Calculated properties

r²SCAN+rVV10 predicts that A15 V3Co (+2% (110) biaxial strain, out-of-plane dimension fixed) has an average DOS within approximately ±0.2 eV of the Fermi level of 0.671 states/eV per atom, an energy relative to the unstrained structure of 15.66 meV/atom and an average in-plane stress (tensile positive) of 9.851 GPa.
GGA-PBEsol gives Pb6SSe4Te (P3m1) (+1.2% biaxial strain in the (0001) plane) an energy relative to the unstrained structure of 1.804 meV/atom and an average in-plane stress (tensile positive) of 0.847 GPa.
HSE06 gives L12 VRh3 an atomic volume of 13.2 Å^3/atom. Measurements on it find a volume of 13.66 Å³/atom (diffraction).
r²SCAN predicts that TiVRh (P2/c) ((001)-plane biaxial strain: +3%) has an average DOS within approximately ±0.4 eV of the Fermi level of 1.018 states/eV per atom, an energy relative to the unstrained structure of 20.78 meV/atom and an average in-plane stress (tensile positive) of 7.529 GPa.
GGA-PBEsol predicts that CuVF6 (R-3) has a C33 of 77.47 GPa, a C44 of 28.13 GPa, a Poisson's ratio (Hill) of 0.191, a longitudinal wave speed cL in a polycrystal of 3.773 km/s, an aggregate shear-wave velocity VS of 2.332 km/s and an elastic-constant Debye temperature TD of 333.6 K.
PET-OMAD-S (machine-learned potential) gives Sc3Cu2Cd (P4/mmm) a lowest Γ-point phonon frequency excluding acoustic modes (imaginary reported as negative) of 85.21 1/cm.
r²SCAN+D3(BJ) predicts that Hf5S2Se6Te2 (P3m1) (+2.4% biaxial strain in the (0001) plane) has an ε⊥ (normal to the (0001) plane) of -1.198 %.
GGA-PBEsol predicts that Na2ScAsSe2S2 (P2/m) has an atomic volume of 21.2 Å^3/atom.
HSE12s+SOC gives YTaN2O (P4mm) (at 10 GPa) a CBM effective mass of 0.24 m0.
BEEF-vdW gives Ca3SbBrCl2 (P4/mmm) an atomic volume of 32.1 Å^3/atom.
LDA gives C6H7NO3 (P21/m) (6 GPa) a CBM effective mass of 2.53 m0.
r²SCAN gives BaCu6As2 (P4/mmm) an enthalpy of formation of -0.34 eV per atom.
PBEsol+DMFT predicts that Ti3CrCN (Amm2) (in the unit cell of Ti3MoCN) has a largest screened d-shell local moment in the paramagnetic phase of 0.744 Bohr magnetons, a maximum equal-time d-shell moment of 2.155 Bohr magnetons and a quasiparticle mass renormalization of 1.609.
r²SCAN gives Ba2Pd2Ag (C2/c) an average DOS within approximately ±0.2 eV of the Fermi level of 0.409 states/eV per atom, a Hill shear modulus of 16.76 GPa, an aggregate Young's modulus Y (VRH) of 44.95 GPa, a Poisson's ratio (Hill) of 0.341, a longitudinal wave speed cL in a polycrystal of 3.072 km/s and an aggregate shear-wave velocity VS of 1.508 km/s.
HSE06 predicts that SrMg2Hg6 (Immm) has an atomic volume of 25.3 Å^3/atom.
GAM predicts that Heusler NbCo2Al (8 GPa) has an atomic volume of 12.7 Å^3/atom.
r²SCAN predicts that RhCu2Al4 (Cmmm) (+2% biaxial strain in the (001) plane) has an atomic volume of 14.6 Å^3/atom.
CAM-B3LYP predicts that Cd4S3Te (Pm) has a theoretical band-gap energy of 3.84 eV.
GGA-PBEsol gives V2PdAuS4 (P312) ([0001] axis strained by +1%, remaining dimensions unchanged) a theoretical band-gap energy of 0.00 eV.
optPBE-vdW gives PbZnS2 (I-42d) a CBM effective mass of 0.48 m0.
r²SCAN+D3(BJ) gives Xe (Fm-3m) (at 2 GPa) a CBM effective mass of 0.33 m0.
r²SCAN gives Ru3Cu2Al5 (P2/m) a ρ_calc of 7.149 g cm⁻³, a nearest-neighbor distance averaged over all atoms of 2.546 Å, a unit-cell edge length a of 6.489 Å, a cell length b of 3.047 Å, a lattice parameter c of 6.647 Å and a lattice angle β of the conventional cell of 92.55 deg.
r²SCAN-L gives V3B4 (Immm) (2 GPa) an average DOS within approximately ±0.2 eV of the Fermi level of 0.413 states/eV per atom.
GW (G0W0@PBE) predicts that SnSi2O6 (C2) has a theoretical minimum direct band gap of 6.344 eV.
GGA-PBEsol gives TiPt2Al5 (I4/mmm) (uniaxial strain ε = -2.4% along [100]) an average DOS within approximately ±0.2 eV of the Fermi level of 0.305 states/eV per atom, an energy relative to the unstrained structure of 4.933 meV/atom and a uniaxial tensile stress (negative in compression) of -4.420 GPa.
RPA@r²SCAN gives Ti2V3Mo (R-3m) an enthalpy of formation of 0.02 eV per atom.
GGA-PBEsol predicts that BaNiF6 (barium hexafluoronickelate(IV)) (R-3m) has a directional harmonic mean hole mass ⟨1/mh*⟩⁻¹ of 4.828 m0.
r²SCAN gives FeAl (iron monoaluminide) (Pnma) (remark: doubtful) an enthalpy of formation of -0.21 eV per atom. Experimentally, FeAl (B2, Pm-3m) has a formation enthalpy of -50 kJ/mol, or -0.26 eV/atom.
r²SCAN+rVV10 predicts that V2Re2S3Te5 (P3m1) (remark: doubtful) has an enthalpy of formation of -0.31 eV per atom.
BLYP gives HgCu5 (P-62m) (remark: without LO-TO splitting) a top zone-centre optical mode of 216 1/cm.
r²SCAN gives RuCuZn2 (Pm-3m) a ρ_calc of 9.425 g cm⁻³, a nearest-neighbor distance averaged over all atoms of 2.545 Å and a unit-cell edge length a of 5.927 Å.
PET-MAD-S 1.6 (machine-learned potential) gives Ga5N4Sb (R3m) (remark: without LO-TO splitting) a top zone-centre optical mode of 696 1/cm.